Li2TaNbO6 [R-3] by SevenNet-l3i5 (machine-learned potential) -> bulk modulus 138 GPa
LaLuY2O6 [Pm] by r2SCAN -> hole mass (harmonic mean over directions) 1.173 m_e
BaPr2Mn2O7 [Cmcm] by PBE+U -> volume 13.7 Å³ per atom
Pb5SeTe4 [R-3m] by PBEsol -> lattice constant a 4.508 Å, lattice constant c 55.17 Å, density 8.340 g/cm³, mean distance to the nearest neighbour 3.172 Å, shortest distance from Pb to its first shell of neighbours 3.080 Å, longest distance from Pb to its first shell of neighbours 3.220 Å
CuCoPtNi [Pmmm] by SevenNet-l3i5 (machine-learned potential) -> lowest optical phonon at the zone centre (negative if imaginary) 99.29 cm⁻¹
NiCdO4 [Amm2] by PBEsol -> density of states within about 0.2 eV of the Fermi level 0.487 states/eV per atom, spin polarisation near the Fermi level -9.89 %, largest spin moment on one atom 0.084 μB
CoNi [P2/m] by PET-OMat-S (machine-learned potential) -> volume 10.8 Å³ per atom
Ca2NH [P-3m1], -3% uniaxial strain along [0001], other dimensions held by r2SCAN -> computed smallest direct gap 2.017 eV
In2Au2O3S3 [C2] by PBEsol -> volume 17.6 Å³ per atom
YbAl2Sb2 [P-3m1] by PET-OMat-S (machine-learned potential) -> elastic constant C11 65.98 GPa, elastic constant C12 74.91 GPa, elastic constant C13 32.86 GPa, elastic constant C33 72.12 GPa, elastic constant C44 32.52 GPa
WZ AlAs, on the lattice of GaAs by PBEsol -> shear modulus (Hill average) 38.02 GPa, Young's modulus (Hill average) 97.74 GPa, elastic constant C11 132.3 GPa, elastic constant C12 54.34 GPa, elastic constant C13 39.55 GPa; vs observed: unstrained AlAs (F-43m): shear modulus = 42.4 GPa, Young's modulus = 116 GPa
Ga3AlN4 [P-43m], -0.5% uniaxial strain along [111] by PBE -> static dielectric constant 10.2
W [Fm-3m] by PBE -> volume 16.4 Å³ per atom; vs observed: W (Im-3m): volume = 15.85 Å³/atom (298 K, diffraction)
Ti3Si5C8 [P-4] by r2SCAN -> electron effective mass 0.67 electron masses
CoPdPt2Ge2Si2 [I4mm], +1% biaxial strain in the (001) plane by revPBE -> volume 15.2 Å³ per atom
TiMn2NbO8 [Cmmm] by PBEsol (remark: not the ground state) -> volume 10.1 Å³ per atom
Sc2O3 [R-3c] by PBEsol -> lowest optical phonon at the zone centre (negative if imaginary) 205.4 cm⁻¹
SbNiSe3 [C2/m], at 4.5 GPa by rVV10 -> lattice constant a 6.713 Å, lattice constant b 11.31 Å, lattice constant c 6.261 Å, density 6.328 g/cm³, mean distance to the nearest neighbour 2.497 Å
kappa-Fe3AlC [Pm-3m], +0.75% uniaxial strain along [001] by PBEsol -> magnetic moment 0.59 μB per atom
In2GaP3 [Imm2], +1.6% uniaxial strain along [010], other dimensions held by PBEsol+D3 -> hole mass (harmonic mean over directions) 0.146 m_e, energy relative to the unstrained cell 2.347 meV/atom, uniaxial stress, positive in tension 2.070 GPa
KLaTi2O6 [Fm-3m] by MACE-MPA-0 (machine-learned potential) -> volume 12.1 Å³ per atom
SnSi3 [P3m1], on the lattice of GeSi3 by CHGNet 0.3.0 (machine-learned potential) -> lowest optical phonon at the zone centre (negative if imaginary) 36.74 cm⁻¹
Ga3AlN2Sb2 [Cm] by PBEsol -> mean distance from the Sb site to its 4 nearest neighbours 2.628 Å
Si5C3 [R3m], at 2 GPa by PBE+D3(BJ) -> computed band gap 0.00 eV